antifluorite Li2Te in Fm-3m, +2.4% uniaxial strain along [111] / GLLB-SC / CBM effective mass 0.37 m_0
N₃TiZr₂ in P3̄m1 / LDA+SOC / theoretical energy gap 0.0 eV
sphalerite SeZn / DFT-PBEsol / average lattice thermal conductivity at 300 K 19.70 W m⁻¹ K⁻¹ / average lattice thermal conductivity of the isotopically pure crystal at 300 K 20.73 W m⁻¹ K⁻¹; vs measured: thermal conductivity 20 W/(m K) (300 K, n-type, approximate)
Sr2NH in R-3m / DFT (LDA) / E_form -0.9 eV atom⁻¹
Al₃Co₂Rh in P3̄m1 / DFT-PBE / E_form -0.7 eV atom⁻¹
D022 Al₃Ta, under 9 GPa / DFT-PBEsol / near-Fermi-level density of states (DOS, window half-width ≈ 0.2 eV) 0.139 states/eV per atom / orientationally averaged unscreened plasma frequency 2.011 eV / bare in-plane plasma frequency ω_p,ab 1.980 eV / c-axis Drude plasma frequency 2.073 eV / product of resistivity and electron mean free path, averaged over directions 53.38 10⁻¹⁶ Ω m² / basal-plane ρλ 59.63 10⁻¹⁶ Ω m²
pyrite FeS2 in Pa-3, at 15 GPa / DFT-PBEsol / lattice constant a 5.206 Å / density ρ 5.647 g/cm^3 / mean nearest-neighbour distance 2.146 Å / shortest bond length from Fe to its first coordination sphere 2.170 Å / longest Fe–X distance (X = first-shell neighbor) 2.170 Å / change in cell volume -6.716 %; vs measured: FeS2 (C2 (pyrite type), Pa-3) at ambient pressure: a = 5.42 Å (diffraction); FeS2 (pyrite, Pa-3) at ambient pressure: density 5.02 g/cm³
rock-salt BaS, -1.5% (111) biaxial strain / DFT-PBE / directional harmonic mean hole mass ⟨1/m_h*⟩⁻¹ 0.536 m_0 / strain-induced change in total energy 3.574 meV/atom / half-trace of the in-plane stress tensor (compression negative) -1.138 GPa
cubic CdS in F4̄3m, +1.5% (110) biaxial strain / PBEsol on HSE06 bands + spin-orbit coupling / isotropic average of the electron mobility at T = 300 K 379.5 cm²/(V s) / directionally averaged electron mobility in the plane of the applied strain at T = 300 K 388.1 cm²/(V s) / electron drift mobility at 300 K, perpendicular to the strain plane 362.2 cm²/(V s) / μ_h (300 K, directional average) 41.55 cm²/(V s) / average μ_h in the strain plane at 300 K 23.26 cm²/(V s) / μ_h,⊥ (⊥ to strained plane, T = 300 K) 78.12 cm²/(V s); vs measured: unstrained CdS (hexagonal, P63mc): hole mobility 50 cm²/(V s) (300 K, highest reported); unstrained CdS (sphalerite, F-43m): electron mobility 20 cm²/(V s)
As₄BrKO₆ in P6/mmm, constrained to the KAs₄O₆Cl lattice / HSE06@PBE / theoretical energy gap 4.3 eV
NiPtCu2 in I4/mmm / DFT-PBEsol / cell volume per atom 12 Å3/atom
cubic KO₃Ta / PW91 / cell volume per atom 13 Å3/atom; vs measured: volume 12.69 Å³/atom (298 K, diffraction)
LuCu2Si2 in I4/mmm, on the lattice of CaCu2Si2 / DFT-PBEsol / near-Fermi-level density of states (DOS, window half-width ≈ 0.2 eV) 0.240 states/eV per atom / orientationally averaged unscreened plasma frequency 5.267 eV / bare in-plane plasma frequency ω_p,ab 5.194 eV / c-axis Drude plasma frequency 5.410 eV / product of resistivity and electron mean free path, averaged over directions 14.90 10⁻¹⁶ Ω m² / basal-plane ρλ 16.09 10⁻¹⁶ Ω m²
AgAl₂Ti in P4/mmm / DFT-PBEsol / near-Fermi-level density of states (DOS, window half-width ≈ 0.2 eV) 0.484 states/eV per atom / average Fermi velocity 4.573 10⁵ m/s / Hill-averaged shear modulus G_H 65.08 GPa / Young's modulus E in the Hill approximation 165.3 GPa / elastic stiffness c11 192.1 GPa / elastic stiffness c12 78.95 GPa
wurtzite BP in P63mc / DFT-PBEsol / cell volume per atom 12 Å3/atom; vs measured: BP (F-43m): volume 11.77 Å³/atom (diffraction)
rock-salt LaTe in Fm3̄m / DFT (LDA) / E_form -1.6 eV atom⁻¹; vs measured: formation enthalpy -279.2 kJ/mol, or -1.447 eV/atom (298 K, Knudsen effusion mass spectrometry)
B1 FK / DFT-PBE (remark: without LO-TO splitting) / highest-frequency Γ mode without LO–TO splitting 167 1/cm; vs measured: highest zone-centre phonon 185.8 cm⁻¹
w-InN / PET-MAD-S 1.6 (machine-learned potential) / cell volume per atom 16 Å3/atom; vs measured: volume 15.39 Å³/atom (diffraction)
Au2S in Pn-3m, at 1 GPa / DFT (r2SCAN) / directional harmonic mean hole mass ⟨1/m_h*⟩⁻¹ 0.469 m_0
Be in P6₃/mmc, under 6 GPa / PET-OMAD-S (machine-learned potential) / K_0 141 GPa; vs measured: Be (hcp, P63/mmc) at ambient pressure: bulk modulus 110 GPa
ZrPtGe in F-43m, -3% uniaxial strain along [110], other dimensions held / SevenNet-l3i5 (machine-learned potential) (remark: without LO-TO splitting) / highest-frequency Γ mode without LO–TO splitting 200 1/cm
D022 Al₃Nb in I4/mmm / DFT (r2SCAN) / near-Fermi-level density of states (DOS, window half-width ≈ 0.2 eV) 0.115 states/eV per atom
VO in Pm-3m, on the lattice of NbO / DFT-PBEsol / near-Fermi-level density of states (DOS, window half-width ≈ 0.2 eV) 0.780 states/eV per atom / spin polarization near E_F 25.09 % / highest spin magnetic moment among all atomic sites 0.181 μB
GeN₂Zn in R3̄m, (0001) biaxial strain, ε_∥ = +2.4%, ε_⊥ = 0 / HSE06@PBE / theoretical energy gap 1.6 eV; vs measured: unstrained GeN2Zn (beta-NaFeO2-type orthorhombic, Pna21): band gap 3.4 eV (powder, UV-vis diffuse reflectance)